DFT results

Al3AsGa5N7 (#156) by hybrid DFT (HSE06) => calculated band-gap energy 0.00 eV
HgS2Te2Zn3 (#160) by Stillinger-Weber (force field) => atomic volume 24.9 Å3/atom
N8Na4Nb3Ta (#81) by DFT (r2SCAN) => onset of the high-absorption region (α ≥ 10/μm) 3.137 eV, 589 nm reflectivity 21.22 %, 589 nm refractive index 2.708, optical extinction coefficient at a wavelength of 589 nm 0.000, 193 nm refractive index 2.226, optical extinction coefficient at a wavelength of 193 nm 1.629
Au3Ga4Mg2Sr2Zn (#8) by DFT (PBEsol) => calculated band-gap energy 0.00 eV
U3Si (Pm-3m) by r²SCAN-L => density of states within about 0.2 eV of the Fermi energy 2.184 states/eV per atom, mean Fermi speed 1.726 10⁵ m/s
Ag2Al2S3Te (#5) by PBEsol+D3(BJ) (remark: doubtful) => harmonic average of the effective mass of holes over crystal directions 0.452 m0
PtPdAgGa (P4mm) by DFT (PBEsol) => C13 150.9 GPa, C33 211.6 GPa, C44 72.61 GPa, νH 0.355, polycrystalline longitudinal sound velocity 4.317 km s⁻¹, transverse acoustic velocity vT in polycrystalline form 2.045 km s⁻¹
CaGa4La (#216) by hybrid DFT (HSE06) (remark: without LO-TO splitting) => maximum zone-center phonon frequency (no LO-TO splitting) 209 cm^-1
KCNS (Pbcm) by CHGNet 0.3.0 (machine-learned potential) => atomic volume 22.5 Å3/atom [experiment: volume 20.93 Å³/atom (diffraction)]
AgAlO2 (silver aluminate) (#33), +1.5% [010] uniaxial strain, lateral dimensions fixed by hybrid DFT (HSE06) => onset of the high-absorption region (α ≥ 10/μm) 4.944 eV, 589 nm reflectivity 9.346 %, 589 nm refractive index 1.881, optical extinction coefficient at a wavelength of 589 nm 0.000, 193 nm refractive index 2.085, optical extinction coefficient at a wavelength of 193 nm 0.514
ScHfCoZn (P4mm) by DFT (r2SCAN) => density of states within about 0.2 eV of the Fermi energy 0.553 states/eV per atom, mean Fermi speed 3.531 10⁵ m/s, spin polarization P close to the Fermi level 15.41 %, largest local magnetic moment (spin contribution) 1.414 μB
Co2FeTi2 (#71), uniaxial [001] strain of +1% by SevenNet-l3i5 (machine-learned potential) => strain energy 0.673 meV/atom, axial stress under uniaxial loading (tensile positive) 1.586 GPa